Computed values

HSE gives anhydrous magnesium sulfate (I4̄) a theoretical smallest direct gap of 7.436 eV.

HSE gives LiTiPtAl (F4̄3m) (at the lattice parameters of LiTiPtGa) a theoretical smallest direct gap of 2.162 eV.

DFT-LDA gives CaZn₃SeTe₃ (R3m) a theoretical smallest direct gap of 1.367 eV.

HISS gives Ag₂SiSe₃ (C2/c) a theoretical smallest direct gap of 1.553 eV.

GGA-PBEsol gives Mg2TiO4 (C2/m) a theoretical smallest direct gap of 2.704 eV.

HSE gives Sc₂InN₃ (P2/m) a theoretical smallest direct gap of 1.904 eV.

HSE gives LiNaAl₂S₄ (I4̄) (at the lattice parameters of LiAgAl₂S₄) a theoretical smallest direct gap of 4.903 eV.

HISS gives SrCaHf₂O₆ (Pmc2₁) a theoretical smallest direct gap of 6.876 eV.

GGA-PBEsol predicts that kesterite-type Ag₂ZnGeS₄ has a theoretical smallest direct gap of 0.836 eV. In the lab, Ag2ZnGeS4 (tetragonal, I-42m) shows a band gap of 2.5 eV.

QSGW gives zinc blende aluminium nitride (uniaxial strain ε = +0.75% along [111]) a theoretical smallest direct gap of 6.738 eV. As measured, AlN (F-43m) has a smallest direct gap of 5.93 eV (film, spectroscopic ellipsometry).

GGA-PBEsol gives cubic trisilicon tetranitride a theoretical smallest direct gap of 3.312 eV. As measured, it has a band gap of 4.8 eV (c (cubic)).

GGA-PBEsol gives GaAl₂N₃ (I4̄m2) (under biaxial strain of -3% in the (001) plane, other dimensions fixed) a theoretical smallest direct gap of 3.584 eV. Measurements on GaAl2N3 (alloy, P63mc) find a band gap of 4.87 eV (film, optical transmittance and reflectance).

DFT-LDA predicts that CdAlSiN₃ (P2₁) (+1.5% isotropic strain within the (100) plane) has a theoretical smallest direct gap of 2.838 eV.

revPBE0 predicts that PtPdSe₄ (P2₁/c) has a theoretical smallest direct gap of 2.234 eV.

HSE predicts that CsHgF (P4/nmm) (remark: doubtful: it relaxed to a cell whose proportions differ from the given one's by over 8%) has a theoretical smallest direct gap of 3.127 eV.

HSE gives YSeF (P-6m2) a theoretical smallest direct gap of 2.345 eV.

r²SCAN predicts that BaMgPH (P6₃mc) has a theoretical smallest direct gap of 1.916 eV.

HSE predicts that Ba₂LaSbO₆ (Fm3̄m) has a theoretical smallest direct gap of 5.909 eV.

GGA-PBEsol predicts that zinc blende cadmium(II) telluride (uniaxial strain ε = +1.6% along [110]) has a theoretical smallest direct gap of 0.592 eV. As measured, unstrained CdTe (β, F-43m) has a band gap of 1.44 eV (300 K).

HSE predicts that Sn₇STe₆ (R3̄m) (at the lattice parameters of Pb₇STe₆) has a theoretical smallest direct gap of 0.397 eV.

HSE predicts that Li₂Cd₂PSb (R3m) has a theoretical smallest direct gap of 0.398 eV.

HSE gives Al4PAsSb2 (R3m) a theoretical smallest direct gap of 1.221 eV.

HSE gives ottemannite (ditin trisulfide) (Pnma) a theoretical smallest direct gap of 1.720 eV.

HSE gives InAl₃P₂Sb₂ (R3m) a theoretical smallest direct gap of 1.173 eV.

r²SCAN0 predicts that SnSi2 (P3m1) (+1.2% biaxial strain in the (0001) plane) has a theoretical smallest direct gap of 1.389 eV.

GGA-PBEsol predicts that lithium hydroselenide (Cc) (uniaxial strain ε = -0.8% along [001]) has a theoretical smallest direct gap of 2.587 eV.

DD-RSH-CAM predicts that HfTa₂WO₁₀ (P4mm) (shear strain of +5.4% between the [110] and [001] directions) has a theoretical smallest direct gap of 4.567 eV.

DD-r²SCANH predicts that Ra2TlTaO6 (Fm-3m) has a theoretical smallest direct gap of 4.383 eV.

B3PW91 gives CuInSSe (I2₁2₁2₁) (uniaxial strain ε = -0.75% along [001]) a theoretical smallest direct gap of 1.298 eV, an energy relative to the unstrained cell of 0.278 meV/atom and a uniaxial stress, positive in tension of -0.444 GPa. In experiments on unstrained CuInSSe (alloy, I-42d), the band gap is 1.2 eV.

HISS gives SnSi3O8 (P-4) a theoretical smallest direct gap of 6.941 eV.

M06 predicts that Ga2AlN3 (Imm2) (+2% biaxial strain in the (001) plane, other dimensions held) has a theoretical smallest direct gap of 4.109 eV. Experiment gives Ga2AlN3 (alloy, P63mc) a band gap of 4.09 eV (film, photoluminescence peak).

HISS predicts that wurtz-stannite CZSiS has a theoretical smallest direct gap of 3.250 eV. In the lab, it shows a smallest direct gap of 3.39 eV (wurtz-stannite, single crystal, E perpendicular to c, extrapolated to 0 K, piezoreflectance).